First-principles data

Formula & Symmetry & System & Functional & Remark & Result & observed \\
\hline
Co2Ti10N5I3 & P-4m2, tetragonal & - & r²SCAN & - & ΔEf -1.21 eV/atom & - \\
marcasite LiO2 & Pnnm & - & HSE06 & - & mean atomic volume 9.4 Å3/atom & volume = 9.61 Å³/atom (diffraction) \\
Li2O2 & P4_2/mnm, tetragonal & - & r²SCAN & - & density ρ 1.98 g/cc; ΔE vs. competing phases 46 meV atom⁻¹; cohesive energy of the solid 3.69 eV/atom & Li2O2 (P63/mmc): density = 2.31 g/cm³ \\
ScRuNOF6 & Aea2, orthorhombic & - & the Bethe-Salpeter equation for an X-ray absorption spectrum (on r2SCAN's bands) & - & σ_abs at the first O K-edge XAS peak (BSE) 7.29 Mb & - \\
In2Se2Cl & R3m & - & a learned potential, on a structure that the potential relaxed and DFT didn't & - & equilibrium volume V0 from ML force field relaxation only (no DFT relaxation) 25.22 Å3/atom; energy of formation ΔEf from a machine-learned interatomic potential at the geometry optimized with that potential rather than DFT -0.712 eV/atom; energy relative to competing phases from a machine-learning potential, on a geometry optimized with the potential but not with DFT 139 meV atom⁻¹ & - \\
AgCuO3 & Cc, monoclinic & - & r²SCAN & - & density ρ 6.49 g/cc; cohesive energy of the solid 3.35 eV/atom & - \\
MgBi2 & R-3m, rhombohedral & - & r2SCAN+rVV10 & - & density ρ 8.02 g/cc; ΔE vs. competing phases 77 meV atom⁻¹; cohesive energy of the solid 2.38 eV/atom; total density of states (TDOS) at EF 0.34 per eV per atom & - \\
ScSbO4 & I41md & - & r²SCAN & - & κph,a (300 K, r2SCAN BTE) 18.39 W/mK; lattice contribution to the thermal conductivity along b at room temperature (Boltzmann transport, r2SCAN meta-GGA) 18.39 W/mK; c-axis phonon thermal conductivity κph at room temperature (Boltzmann transport equation, r²SCAN meta-GGA) 22.05 W/mK; Λ at κ_cum/κL = 0.5 (r2SCAN phonon BTE, 300 K) 74.5 nm; κL (avg., isotopically pure, 300 K, r2SCAN-BTE) 19.68 W/mK; fractional four-phonon contribution to the inverse lifetime of heat-carrying phonons at room temperature from Boltzmann transport theory at the r2SCAN level 3.1 % & - \\
Nb2BAs & P6_3/mmc, hexagonal & - & r²SCAN & - & ΔEf -0.81 eV/atom & - \\
Cu2GeSb & P-6m2, hexagonal & - & r²SCAN & - & ΔEf 0.09 eV/atom & - \\
Ge2SbAsSe2 & P3m1, trigonal & - & r2SCAN+rVV10 & - & compression modulus 36 GPa & - \\
Mg2InBi2 & P-3m1 & - & r²SCAN & - & ΔEf -0.16 eV/atom & - \\
TaCo4Ga3 & P4/mmm, tetragonal & - & r²SCAN & - & net magnetic moment μ 0.00 μB per atom & - \\
ScZrN2 & P6_3/mmc, hexagonal & - & r²SCAN & - & compression modulus 234 GPa & - \\
RbSb3Se5 & P2_1/c, monoclinic & - & r2SCAN+rVV10 & - & ΔEf -0.53 eV/atom & - \\
CdV4O11 & C2/m, monoclinic & - & HSE06 & - & theoretical direct gap Eg^dir 3.65 eV & - \\
RbB4N4 & P-6m2, hexagonal & - & r2SCAN+rVV10, from the optical spectrum & - & free-carrier plasma energy 2.41 eV & - \\
MnGeO4 & Pmmm & - & Boltzmann equation in r2SCAN & without scattering by spins & highest-to-lowest directional ratio of lattice thermal conductivity κl at room temperature obtained by solving the BTE with r2SCAN force constants 1.86; lowest directional κL at room temperature (r2SCAN, phonon BTE) 32.62 W/mK; isotropic average of the lattice thermal conductivity tensor at room temperature (Boltzmann transport, r2SCAN meta-GGA) 42.13 W/mK; mean phonon thermal conductivity κph at room temperature and 20 nm grain size calculated with the r2SCAN functional 12.4 W/mK & - \\
LuSc3Se4 & Pm-3m & - & r²SCAN & - & ΔEf -1.79 eV/atom & - \\
LaGd4Y3O8Te2F4 & P4mm & - & r²SCAN & - & density ρ 6.78 g/cc; ΔE vs. competing phases 26 meV atom⁻¹; cohesive energy of the solid 6.59 eV/atom & - \\
VSi2N4 (0001) & P6_3/mmc, hexagonal & - & r2SCAN+rVV10 & - & γ_surf 0.22 J m-2 & - \\
Ba2BiHgO6 & Fm-3m & - & r²SCAN & - & ΔEf -1.65 eV/atom & - \\
K5V10O27F & Pm, monoclinic & gap: HSE06, wavelength: 589, thickness: 500 & an independent-particle absorption spectrum (r2SCAN, shifted to HSE06's gap) & - & theoretical offset of the absorption edge above Eg 0.08 eV; n(589 nm) 2.10; birefringence at 589 nm 0.145 & - \\
BeGeF6 & R-3 & - & r²SCAN & - & mean atomic volume 9.8 Å3/atom & - \\
Mn3Sb & I4/mmm, tetragonal & - & r²SCAN & - & largest atomic magnetic moment 3.72 μB; μ0M 0.00 T; magnitude of the spin polarization at the Fermi level 0.00 %; E(lowest non-FM order) − E(FM) -84.6 meV per magnetic atom & - \\
ZnSc2O4 spinel (111) & - & - & r²SCAN & - & γ_surf 1.56 J m-2 & - \\
ScPtCd & Cmcm & - & r²SCAN & - & density ρ 10.34 g/cc; ΔE vs. competing phases 1 meV atom⁻¹; cohesive energy of the solid 4.48 eV/atom; total density of states (TDOS) at EF 0.59 per eV per atom & - \\
CsNb3O8 & Cmcm, orthorhombic & - & HSE06 & - & theoretical direct gap Eg^dir 4.40 eV; theoretical energy gap including spin-orbit interaction 4.13 eV; density ρ 4.55 g/cc; ΔE vs. competing phases -20 meV atom⁻¹ & - \\
NiPSe3 & C2/m, monoclinic & - & r2SCAN+rVV10 & - & ΔEf -0.28 eV/atom & - \\
CuMn2P2N5 & Cmc2_1, orthorhombic & - & r2SCAN+rVV10 & - & mean atomic volume 10.4 Å3/atom & - \\
Zn4CoFe2GaSn4N12 & C2, monoclinic & - & r²SCAN & the magnetic order is undecided & net magnetic moment μ 0.25 μB per atom & - \\
Cs3ScSi2O6F2 & P-3m1, trigonal & - & HSE06 & - & theoretical VBM–CBM gap 5.98 eV & - \\